According to DFT-LDA, HfRhPtZn (space group I4̄m2) has a theoretical bandgap of 0.00 eV.
According to DSH, InAlN2 (space group R-3m) (+1.6% biaxial strain in the (11-20) plane, other dimensions held) has a theoretical bandgap of 2.75 eV. Measurements on Al0.5In0.5N (alloy, wurtzite, P63mc) find an optical gap of 2.56 eV (film, sputtered on sapphire, degenerate n-type 10^20-10^21 cm-3, Burstein-Moss shifted).
According to GGA-PBEsol, K₂CaZrS₄ (space group P2/m) has a theoretical bandgap of 1.06 eV.
At the HSE06+D3(BJ) level, 3R-MoSe2 (space group R3m) (-2.4% uniaxial strain along [0001]) shows a theoretical bandgap of 1.25 eV. In experiments on MoSe2 (R3m), the optical gap is 1.54 eV (nanostructure, 1 layer, photoluminescence).
According to r2SCAN-L, orthorhombic yttrium indate (pressurized to 6 GPa) has a theoretical bandgap of 3.31 eV. Measurements on YInO3 (P63cm) at ambient pressure find a band gap of 3.8 eV (powder, diffuse reflectance edge).
At the r²SCAN level, Cs₂KAlCl₆ (space group Fm3̄m) shows a theoretical bandgap of 5.49 eV.
At the evGW0@r2SCAN level, CdGaSbTe (space group R3m) (constrained to the HgGaSbTe lattice) shows a theoretical bandgap of 0.81 eV.
At the HSE level, Ba2CaTe3 (space group P-3m1) shows a theoretical bandgap of 2.24 eV.
According to HISS, CsCl-type ruthenium monosilicide (space group Pm3̄m) (shear strain of +3.38% between the [110] and [001] directions) has a theoretical bandgap of 0.00 eV. As measured, unstrained RuSi (P213) has a band gap of 0.31 eV (activated resistivity).
At the r²SCAN level, V₂Mn₃Al (space group Cmmm) (under uniaxial strain of +0.8% in the [100] direction) (remark: doubtful) shows a theoretical bandgap of 0.00 eV.
According to HSE, Cd2HgZnS4 (space group R3m) has a theoretical bandgap of 1.62 eV.
According to evGW0@r2SCAN, chalcopyrite ZnSnAs2 (space group I-42d) (-0.8% uniaxial strain along [001]) has a theoretical bandgap of 0.64 eV. In experiments on unstrained ZnSnAs2 (I-42d), the band gap is 0.7 eV.
According to DD-PBE0, Ti₂Ru₃Bi₂ (space group R3m) has a theoretical bandgap of 0.47 eV.
At the DD-r2SCANH level, LaTi2TaO8 (space group I-4m2) shows a theoretical bandgap of 4.69 eV.
At the DD-RSH-CAM level, Sr2LuPO6 (space group Fm-3m) (started as R-3) shows a theoretical bandgap of 8.33 eV.
At the HSE level, CsCu2F3 (space group Immm) shows a theoretical bandgap of 1.91 eV.
At the SCAN+rVV10 level, Rh₇Co (space group Fm3̄m) (remark: not the ground state) shows a theoretical bandgap of 0.00 eV.
According to r2SCAN-L, CdScAsS (space group R3m) has a theoretical bandgap of 1.61 eV.
According to mBEEF, SrCaBiBr (space group R3m) has a theoretical bandgap of 1.17 eV.
At the GGA-PBEsol level, Bi₂S₃ (bismuth trisulfide) (space group R3̄c) (under uniaxial strain of +1.6% in the [0001] direction) shows a theoretical bandgap of 0.88 eV. Experiment gives unstrained Bi2S3 (Pnma) a band gap of 1.3 eV (direct).
According to GGA-PBEsol, Hf₂Ta₂CN₃ (space group P4mm) (constrained to the Hf₂Zr₂CN₃ lattice) has a theoretical bandgap of 0.00 eV.
According to GW (G0W0@r2SCAN), LiAlS₂ (lithium aluminum disulfide) (space group I4̄2d) has a theoretical bandgap of 5.39 eV.
At the HSEsol+SOC level, Na2PbHgCl6 (space group R3) (+1.5% uniaxial strain along [1-100]) shows a theoretical bandgap of 3.14 eV.
According to OFR2, GePb₉ (space group R3m) has a theoretical bandgap of 0.00 eV.